First-principles data

Crystal; Space group; Case; experiment; Functional; Remark; Result
CoMnSi; P63/mmc; -; CoMnSi (Pnma): volume 12.27 Å³/atom (diffraction); DFT-PBEsol; -; volume 10.9 Å³/atom
Sn2Au5Cu5; P21; superlattice period 2 + 2; -; DFT-r2SCAN; -; "mean distance from Au to its 12 nearest neighbours 2.909 Å; mean distance from Cu to its 12 nearest neighbours 2.777 Å"
Ti2CdZnO6; R3; superlattice period 2 + 2; -; DFT-HSE06; -; calculated band gap 4.45 eV
CrInFBr2; P4/mmm; -; -; DFT-PBEsol; -; formation energy -1.14 eV/atom
NiCuRh8; P4/mmm; superlattice period 1 + 1; -; LAK; -; density of states within about 0.4 eV of the Fermi level 1.336 states/eV per atom
AlCd2Mg; Cmcm; -; -; PET-OMAD-S (machine-learned potential); -; elastic Debye temperature 171.7 K
PdNiCaGeSi; Pma2; superlattice period 2 + 2; -; DFT-PBEsol; -; bulk modulus 112 GPa
Li2TaNbO4; P-6m2; 1 + 1 superlattice; -; PBEsol+DMFT; -; "largest lasting moment of a d shell in the paramagnet 0.000 μB; largest instantaneous moment of a d shell 1.511 μB"
Co3PtZr2Ge4; P-4m2; -; -; DFT-PBEsol; -; formation energy -0.60 eV/atom
ZnSe; P42/mnm; -; ZnSe (F-43m): volume 22.55 Å³/atom (diffraction); MACE-MPA-0+D3(BJ) (machine-learned potential); -; volume 24.0 Å³/atom
Sc2SeSF2; Pmm2; superlattice period 3 + 3; -; HISS+SOC; -; electron effective mass 0.43 m_e
SrYO2Br; I4mm; -; -; DFT-HSE06; -; calculated band gap 3.83 eV
hübnerite (WMnO4); -; -; volume 11.50 Å³/atom (diffraction); r²SCAN+rVV10; not the ground state; volume 11.3 Å³/atom
Lu2SrH8; P4/mmm; -; -; rSCAN; doubtful: it includes the strain energy of another functional's geometry; formation energy -0.49 eV/atom
VPd2; Immm; -; -; DFT (LDA); -; density of states within about 0.4 eV of the Fermi level 0.836 states/eV per atom
InZnPO; Pmc21; -; -; DFT-r2SCAN; -; density of states within about 0.4 eV of the Fermi level 0.075 states/eV per atom